DFT results

Experimentally, C (P63/mmc) has a = 2.463, c = 6.712 Å (hexagonal graphite, x-ray diffraction).
Task: estimate the rev-vdW-DF2 result for graphite (carbon) (space group P6₃/mmc).
Answer: lattice constant a 2.466 Å and lattice constant c 6.615 Å

Task: estimate the GGA-PBEsol result for a Zn atom occupying a B lattice site in w-boron nitride (1/18 substitution).
Answer: lattice constant a 2.577 Å, lattice constant c 4.274 Å, mean distance from the doped site to its 4 nearest neighbours 1.835 Å and change in volume per atom 4.396 %

Q: What does GGA-PBE give for a B-on-Ge substitution (B_Ge) (site 10 of 11) in SnGe₁₁ (space group P3m1) (1 in 44)?
A: The lattice constant a is 4.100 Å, the lattice constant c is 20.13 Å, the mean distance from the doped site to its 4 nearest neighbours is 2.206 Å and the change in volume per atom is -2.340 %.

In the lab, CdSnO3 (Pnma) shows a = 5.577, b = 7.874, c = 5.458 Å (single crystal, 300 K, on the paper's own axes) and a density of 7.615 g/cm³ (perovskite type, X-ray cell volume).
Q: What does GGA-PBEsol give for perovskite cadmium metastannate?
A: The lattice constant a is 5.587 Å, the lattice constant b is 7.903 Å, the lattice constant c is 5.469 Å, the density is 7.677 g/cm³, the mean distance to the nearest neighbour is 2.102 Å and the shortest distance between two atoms is 2.057 Å.

Task: estimate the PBE+D3(BJ) result for P substituting for S (site 3 of 6) in MoWS3Se (space group P3m1) (16.7% P).
Answer: lattice constant a 3.188 Å, lattice constant c 24.25 Å, mean distance from the doped site to its 3 nearest neighbours 2.428 Å and change in volume per atom -0.686 %

Task: estimate the GGA-PBE result for a Se-on-Sb substitution (Se_Sb) (next to 1 Al and 3 In) in Al₂Ga₂InSb₅ (space group Cm) (1 in 15).
Answer: lattice constant a 7.748 Å, lattice constant b 4.466 Å, lattice constant c 18.26 Å, mean distance from the doped site to its 4 nearest neighbours 2.727 Å and change in volume per atom -0.491 %

Task: estimate the GGA-PBE result for CdAg₂ (space group Immm).
Answer: lattice constant a 3.048 Å, lattice constant b 4.142 Å, lattice constant c 8.971 Å, density 9.624 g/cm³, mean distance to the nearest neighbour 2.968 Å and shortest distance between two atoms 2.963 Å

Task: estimate the GGA-PBE result for a C-on-N substitution (C_N) in 2H-aluminium nitride (1 in 18).
Answer: lattice constant a 3.156 Å, lattice constant c 5.013 Å, mean distance from the doped site to its 4 nearest neighbours 1.970 Å and change in volume per atom 0.969 %

Q: What does r²SCAN give for GaInP₂ (space group P3m1)?
A: The lattice constant a is 4.001 Å, the lattice constant c is 6.622 Å, the density is 4.460 g/cm³, the mean distance to the nearest neighbour is 2.413 Å and the shortest distance between two atoms is 2.362 Å.

Q: What does GGA-PBE give for a Se-on-S substitution (Se_S) (next to 3 Cd and 1 Mg) in CdMgS₂ (space group R3m) (1 in 14)?
A: The lattice constant a is 4.125 Å, the lattice constant c is 20.18 Å, the mean distance from the doped site to its 4 nearest neighbours is 2.624 Å and the change in volume per atom is 1.012 %.

Q: What does GGA-PBE give for CuPt-ordered Ga₂AsSb?
A: The lattice constant a is 4.240 Å, the lattice constant c is 20.78 Å, the density is 5.175 g/cm³, the mean distance to the nearest neighbour is 2.549 Å and the shortest distance between two atoms is 2.498 Å.

Task: estimate the GGA-PBEsol result for a Bi-on-Si substitution (Bi_Si) in zinc-blende carborundum (1 in 16).
Answer: lattice constant a 4.417 Å, mean distance from the doped site to its 4 nearest neighbours 2.158 Å and change in volume per atom 3.509 %

Q: What does GGA-PBE give for Li₂ClBr (space group R3̄m)?
A: The lattice constant a is 3.772 Å and the lattice constant c is 18.46 Å.

Q: What does r²SCAN give for TiNb₄N₅ (space group I4/mmm)?
A: The lattice constant a is 3.080 Å and the lattice constant c is 22.15 Å.

Q: What does r²SCAN give for a W-on-vanadium substitution (W_V) (next to 6 N) in VRuCN (space group P3m1) (1 in 8)?
A: The lattice constant a is 2.829 Å, the lattice constant c is 10.87 Å, the mean distance from the doped site to its 6 nearest neighbours is 2.084 Å and the change in volume per atom is 1.238 %.

Q: What does GGA-PBE give for SnSi₂Ge₃ (space group P3m1)?
A: The lattice constant a is 4.099 Å and the lattice constant c is 10.08 Å.